We ran PBEsol on fluorite-type LuH2 (110) (Fm-3m, cubic) (d_slab = 8.8 Å) and found that its surface energy is 1.42 J/m².
When a neutral silicon self-interstitial (Si_{i}) in tetragonal SrAg2Si2 (I4/mmm, tetragonal) (25-atom simulation cell, with respect to the elemental phases) is calculated with r²SCAN+SOC (remark: doubtful: it includes the strain energy of another functional's geometry), the formation energy is 2.85 eV.
We ran LDA on rhombohedral Si5CGe4 (11-20) (R3m, rhombohedral) (d_slab = 5.6 Å) and found that its work function is 4.80 eV.
Experimentally, bulk Zr0.5Ti0.5O2 (alloy, Pbcn) has a band gap of 3.65 eV (diffuse reflectance at room temperature). When monoclinic ordered Zr0.5Ti0.5O2 (010) (P21/m, monoclinic) (d_slab = 5.8 Å) is calculated with PBE+U, the calculated smallest direct gap is 4.242 eV.
When selenium at the bromine position (SeBr) in NaCl-type NaBr (1-in-16 replacement) is calculated with AM05 (remark: doubtful: it includes the strain energy of another functional's geometry), the substitution energy is 3.02 eV.
We ran PET-MAD-S 1.6 (machine-learned potential) on the (100) surface of SrAl4 (I4/mmm) (4.4 Å film) and found that its surface energy is 0.89 J/m².
We ran MACE-MPA-0 (machine-learned potential) on Zr substituting for Y in YScCo4B4 (P4/mmm) (1 in 4) and found that its substitution energy is 0.04 eV.
When rhombohedral ordered Ga0.5Al1.5O3 (R3, rhombohedral) is calculated with LDA, the formation energy is -3.09 eV per atom.
Measurements on undoped CuGaSe2 (chalcopyrite, I-42d) find a band gap of 1.67 eV. When tellurium at the selenium position (TeSe) in chalcopyrite CuGaSe2 (I-42d, tetragonal) (1-in-20 replacement) is calculated with PBE0, the calculated widest gap near the Fermi level is 2.202 eV and the calculated gap between filled and empty levels is 2.202 eV.
We ran PBEsol on orthorhombic FeBiI (100) (Pmn21, orthorhombic) (d_slab = 9.3 Å) and found that its net magnetic moment is 0.61 μB per atom.
When monoclinic ScSb3Se2Te4 (Pm, monoclinic) is calculated with PET-MAD-S 1.6+D3(BJ) (machine-learned potential) (remark: without LO-TO splitting), the highest zone-center phonon frequency is 230 cm⁻¹.
We ran PBEsol on the (110) surface of Heusler TiFe2Sn (Fm-3m) (6.3 Å film) and found that its work function is 4.51 eV.
Experimentally, bulk InN (P63mc) has a band gap of 0.7 eV (approximate). We ran PW91 on wurtzite InN (10-10) (P63mc, hexagonal) (d_slab = 12.3 Å) and found that its calculated smallest direct gap is 0.227 eV.
Measurements on undoped AgInS2 (phase not stated) find a band gap of 1.9 eV (300 K, thermal gap). When a neutral S vacancy in AgInS2 (Fdd2) (under -1% of biaxial strain in the (110) plane, 32-atom cell) is calculated with PBE0@PBE, the calculated widest gap near the Fermi level is 2.227 eV and the calculated gap between filled and empty levels is 2.227 eV.
When D03 Fe3Ni is calculated with LDA (remark: doubtful: it includes the strain energy of another functional's geometry), the energy of mixing from Fe and Ni in the Im-3m structure is 57.51 meV/atom.
We ran PBE on rhombohedral ordered Ga0.5Al0.5P0.5Sb0.5 (R3m, rhombohedral) and found that its calculated smallest direct gap is 0.293 eV.